DFT results

Tl2GeCl6 (#225) by r²SCAN+rVV10 -> V/N 25.1 Å3/atom
LiBa3Ru2O9 (#63) by r2SCAN meta-GGA -> E_f -2.15 eV atom⁻¹
LaSn3SiP3S12 (#1) by r2SCAN meta-GGA -> V/N 23.8 Å3/atom
Fe5Co7Si4 (#215) by r2SCAN meta-GGA -> D_calc 7.65 g cm⁻³, energy above the lowest-energy combination of other phases -1 meV per atom, cohesive energy Ec 5.10 eV atom⁻¹, DOS(EF) 0.17 per eV per atom
AlHf3S6 (I41/amd) by r²SCAN+rVV10 -> hyperbolic bandwidth 0.18 eV, chroma √(a*² + b*²) 18, CIE 1976 lightness (L*) 51, a* (CIE 1976 L*a*b*) 18, b* color value (+ yellow, − blue) 1, minimum plasma energy over polarizations 1.18 eV
KNa2CaFe2(PO4)3 (#15) by HSE06, on the structure from r²SCAN+U, of the electrons alone, at long wavelengths -> RI 1.629, n_max − n_min 0.020
Nb4As3Se (P-6m2) by DFT (PBEsol) -> E_f -0.76 eV atom⁻¹
pyrochlore La2Hf2O7 (Fd-3m) by HSE06 hybrid DFT -> theoretical Eg 5.95 eV; vs expt.: La2Hf2O7 (Fd-3m): band gap 5.6 eV (film, photoconductivity)
vacancy-ordered double perovskite Rb2TiCl6 (#225) by an optimally tuned hybrid with spin-orbit coupling -> theoretical Eg 5.13 eV
BeWN2 (#186) by r2SCAN meta-GGA -> D_calc 10.35 g cm⁻³, energy above the lowest-energy combination of other phases -92 meV per atom, cohesive energy Ec 6.25 eV atom⁻¹
As2Te2Se (#166), temperature: 900, bands: hse06, carriers: electrons, doping: 19 by perturbation theory (r²SCAN) -> ε∞ (AMSET input) 33.9
ordered In0.75Ga0.25S (#11) by DD-r²SCANH with spin-orbit coupling -> excess of the smallest direct bandgap over the fundamental bandgap at the DD-r2SCANH level 0.36 eV
Li2YZr2N4 (#166), spin-orbit: if heavy by phonons alone in r²SCAN, at 300 K -> resistivity due to phonon scattering at room temperature, calculated with the r2SCAN functional and any correction for spin-orbit interaction 36.30 μΩ cm, electronic mean free path ℓ at room temperature from r²SCAN, with any spin–orbit coupling correction included 7.7 nm
CuPtO2 (#53), temperature: 300 by Boltzmann equation in PET-MAD, on a structure that the potential relaxed and DFT didn't -> Tr(κL)/3 at room temperature (BTE, ML interatomic potential) 26.08 W/(m K), largest principal value of the lattice thermal conductivity tensor at room temperature (machine learning interatomic potential, phonon BTE) 31.75 W/(m K), LTC in the most thermally resistive direction at room temperature from the phonon Boltzmann equation with MLIP force constants 19.35 W/(m K), ratio of maximum to minimum directional lattice thermal conductivity at room temperature from the Boltzmann transport equation with a machine learning interatomic potential 1.64, average isotopically pure lattice thermal conductivity at room temperature (BTE, machine-learning potential) 26.50 W/(m K), mean frequency-normalised phonon linewidth at room temperature from MLIP-based Boltzmann transport 1.10 %
Al2CO (#122) by r²SCAN+rVV10 -> E_f -1.43 eV atom⁻¹
Zr4O5N (#111) by r2SCAN meta-GGA -> total magnetic moment per atom 0.00 μB per atom
Hf6InSb (Pm-3) by r2SCAN meta-GGA -> theoretical Eg 0.00 eV
AuAlSnTe4 (#82) by r2SCAN meta-GGA -> V/N 33.2 Å3/atom
Ca2HgAsP (#36), temperature: 300 by HSE06 hybrid DFT -> highest principal lattice thermal conductivity at room temperature from the Peierls–Boltzmann equation with the HSE06 hybrid functional 0.97 W/(m K), mean lattice contribution to the thermal conductivity at room temperature with all elements monoisotopic (Boltzmann equation, HSE06) 0.76 W/(m K), HSE06-BTE ratio of four-phonon to total scattering for heat-conducting modes at room temperature 19.8 %, Λ50 at room temperature (phonon BTE, HSE06) 2.7 nm, BTE-calculated a-axis lattice thermal conductivity κL at room temperature at the HSE06 level 0.97 W/(m K), lattice thermal conductivity along the b axis at room temperature from the Boltzmann transport equation with HSE06 0.53 W/(m K)
Y2Si7O2 (#166) by r2SCAN meta-GGA -> total magnetic moment per atom 0.00 μB per atom
alpha-MgAgSb, temperature: 300 by Boltzmann equation in r²SCAN+rVV10 -> r2SCAN BTE lattice thermal conductivity at room temperature, averaged over x, y and z 0.52 W/(m K), lowest directional κL at room temperature (r2SCAN, phonon BTE) 0.52 W/(m K), ratio of maximum to minimum directional lattice thermal conductivity at room temperature from the Boltzmann transport equation with the r2SCAN functional 1.05, mean phonon Γ/ω (r2SCAN+vdW, 300 K) 6.7 %, relative coherence contribution to the lattice thermal conductivity at room temperature (dispersion-corrected r2SCAN) 42 %; vs expt.: thermal conductivity 0.85 W/(m K) (300 K, less the electrons' part, fit to measured lattice thermal conductivity)
K2AlOHF5 (#3) by r2SCAN meta-GGA -> rigidity modulus 14 GPa, Young's modulus E 37 GPa
AgMg2AlS4(112) (#121) by r2SCAN meta-GGA -> surface energy σ 0.76 J m⁻²
SrI2 (#136) by a calculation of effective masses (r²SCAN on HSE06's structure, without spin-orbit coupling) -> electron density-of-states effective mass 0.69 mₑ, DOS effective mass md* for holes 1.63 mₑ, ⟨mh*⟩ 1.71 mₑ, minimum CB to CB+1 separation ΔE_min around the CBM 0.24 eV, m*e along the lightest axis 0.40 mₑ, electron effective mass in the heaviest direction 0.96 mₑ
SrLaMoTcO6 (#4) by r²SCAN+U -> total magnetic moment per atom 0.00 μB per atom
YIr2O6 (#162) by r2SCAN meta-GGA -> D_calc 8.43 g cm⁻³, energy above the lowest-energy combination of other phases 70 meV per atom, cohesive energy Ec 5.59 eV atom⁻¹
NaCa2PbSe3Br (Pmmm) by r2SCAN meta-GGA -> D_calc 4.77 g cm⁻³, energy above the lowest-energy combination of other phases 111 meV per atom, cohesive energy Ec 3.79 eV atom⁻¹
Li2ZnIn4Se4S2 (P-3m1) by HSE06 hybrid DFT -> theoretical smallest direct band-gap energy Eg,dir 1.62 eV, theoretical band-gap energy (incl. SOC) 1.59 eV
W3FeB3 (#63) by r2SCAN meta-GGA -> V/N 10.3 Å3/atom
Na4CdP2 (#9) by r²SCAN+rVV10 -> E_f -0.44 eV atom⁻¹
Sr4Ta3VO12(210) (#229) by r2SCAN meta-GGA -> surface energy σ 1.40 J m⁻²
lithiowodginite (LiTa3O8), (22-1) surface plane by r2SCAN meta-GGA -> surface energy σ 1.02 J m⁻²